Simulation summary

tetragonal Cd$_2$SiO$_4$ (I4/mmm, #139) (in the Ca$_2$SiO$_4$ lattice) was studied in PBEsol, where its Voigt–Reuss–Hill shear modulus equals 71.10 GPa, its VRH Young's modulus equals 189.5 GPa, its C11 equals 253.1 GPa, its C12 equals 132.3 GPa and its C13 equals 162.2 GPa.

orthorhombic Pb$_2$SnS$_3$ (Amm2, #38) ([001] axis strained uniaxially by -0.5%) was studied in r2SCAN+rVV10, where its cell volume per atom equals 25.1 A^3/atom.

tetragonal TiNb$_2$Cd (P4$_2$/mmc, #131) was studied in HISS, where its cell volume per atom equals 17.9 A^3/atom.

monoclinic Au$_4$Ag$_2$Cd$_3$ (C2/m, #12) (-2.4% isotropic strain within the (010) plane) was studied in optB88-vdW (remark: doubtful), where its ΔE vs. the undeformed cell equals 8.492 meV/atom.

hexagonal ReB$_2$ (P6$_3$/mmc, #194) was studied in MS-PBEl, where its density of states within about 0.4 eV of the Fermi energy equals 0.364 states/eV per atom.

Al2Se5 (C2/m) (at 4.5 GPa) was studied in r2SCAN+D3(BJ), where its longest Al bond length in the first coordination shell equals 2.417 angstrom and its ΔV/V$_0$ equals -12.40 %.

monoclinic C$_8$H$_{18}$N$_2$O$_4$ (C2/m, #12) was studied in HISS, where its CBM effective mass equals 1.93 m_e.

hexagonal MnP$_2$ (P6/mmm, #191) was studied in r2SCAN+SOC (remark: not the ground state), where its density of states within about 0.4 eV of the Fermi energy equals 0.678 states/eV per atom, its largest atomic spin magnetic moment equals 3.646 μ_B and its maximum absolute site-resolved orbital moment m$_{orb}$ equals 0.008 μ_B.

Within BEEF-vdW, Co2NiCu4 (P1) is found to have a net magnetization of 0.51 Bohr magnetons per atom.

Within PBEsol, ReB3 (R-3m) (-3% biaxial strain in the (0001) plane) is found to have a density of states within about 0.2 eV of the Fermi energy of 0.271 states/eV per atom, a ΔE vs. the undeformed cell of 28.72 meV/atom and an average of the two in-plane principal stresses (tension taken as positive) of -17.85 GPa.

Within HISS, tetragonal Nb$_5$MnAu$_4$ (P4/mmm, #123) is found to have a calculated band-gap energy of 0.00 eV.

InAl4P2As3 (Imm2) was studied in PET-MAD-S 1.6 (machine-learned potential), where its incompressibility equals 68 GPa.

Within TASK, zinc blende ZnPo is found to have a calculated band-gap energy of 0.76 eV.

Within HSE06, trigonal Zn2PbSrO2S2 (No. 156) is found to have a calculated band-gap energy of 3.28 eV.

orthorhombic WTi$_2$IrO$_8$ (Cmm2, #35) (P = 5 GPa) was studied in PBEsol+DMFT, where its calculated band-gap energy equals 0.00 eV.

Within PET-OMat-S+D3(BJ) (machine-learned potential), monoclinic C$_6$H$_{14}$O$_5$ (C2, #5) is found to have a lowest ω$_{opt}$(Γ) (< 0 if imaginary) of 100.8 1/cm.

Within PBEsol, tetragonal SnSi$_4$CGe$_4$ (I$\bar{4}$m2, #119) (shear strain of +2.25% between the [110] and [001] directions) is found to have a density of states within about 0.2 eV of the Fermi energy of 0.199 states/eV per atom, a ΔE vs. the undeformed cell of 1.829 meV/atom and a shear stress τ of 1.317 GPa.

orthorhombic KHS (Pmm2, #25) was studied in rev-vdW-DF2 (remark: doubtful), where its directionally averaged hole effective mass (harmonic mean) equals 0.993 m_e.

trigonal RbMnBiCl$_6$ (P312, #149) was studied in r²SCAN, where its CBM effective mass equals 1.22 m_e.

Sr4ZnCdSi4O2S12 (P-4) was studied in PBEsol, where its incompressibility equals 46 GPa.

cubic K$_2$HgF$_6$ (Fm$\bar{3}$m, #225) was studied in PBEsol, where its E$_{form}$ equals -1.76 eV atom⁻¹.

When LaMnO3 (Pnma) is measured, the volume is 12.24 Å³/atom (298 K, diffraction). Within WC, cubic perovskite LaMnO$_3$ is found to have a cell volume per atom of 11.4 A^3/atom.

TaSn2 (Fddd) was studied in PBEsol, where its incompressibility equals 115 GPa.

orthorhombic Ba$_2$Ca$_2$LiZn (Amm2, #38) was studied in PET-OMat-S (machine-learned potential), where its cell volume per atom equals 40.9 A^3/atom.

Within r²SCAN, Li2ZnSiS4 (I-4) is found to have a C33 of 65.46 GPa, a C44 of 36.44 GPa, a Poisson's ratio (Voigt–Reuss–Hill average) of 0.291, a longitudinal wave speed c$_L$ in a polycrystal of 5.625 km s⁻¹, a polycrystalline transverse sound velocity of 3.053 km s⁻¹ and a Θ$_D$ (elastic) of 377.2 K.

triclinic C$_{10}$H$_{24}$Cu$_2$N$_4$O$_8$ (P$\bar{1}$, #2) (P = 4 GPa) was studied in LDA+U (remark: not the ground state; doubtful), where its directionally averaged hole effective mass (harmonic mean) equals 2.044 m_e.

3R-NbS$_2$ ([11$\bar{2}$0] axis strained uniaxially by +2%) was studied in rev-vdW-DF2, where its mean Fermi velocity ⟨v$_F$⟩ equals 2.244 10⁵ m/s, its ΔE vs. the undeformed cell equals 3.335 meV/atom and its tension-positive uniaxial stress equals 2.865 GPa.

Within sX-LDA, trigonal HfPt$_2$S$_2$Se$_4$ (P3m1, #156) (-2.4% equibiaxial strain in (0001), other strain components zero) is found to have a calculated band-gap energy of 0.29 eV.

hexagonal Ti$_4$NiGaN$_2$ (P$\bar{6}$m2, #187) was studied in BLYP (remark: doubtful: it includes the strain energy of another functional's geometry), where its E$_{form}$ equals -1.14 eV atom⁻¹.

W6Cu7 (R-3m) (+1% uniaxial strain along [1-100]) was studied in r²SCAN, where its calculated band-gap energy equals 0.00 eV.

triclinic Pb$_4$Cd$_2$O$_4$BrCl$_3$ (P1, #1) (-0.75% isotropic strain within the (010) plane) was studied in LDA, where its directionally averaged hole effective mass (harmonic mean) equals 1.136 m_e.

Within PBEsol, hexagonal CoPd$_5$ (P$\bar{6}$m2, #187) (+1.6% isotropic strain within the (0001) plane) is found to have a cell volume per atom of 14.3 A^3/atom.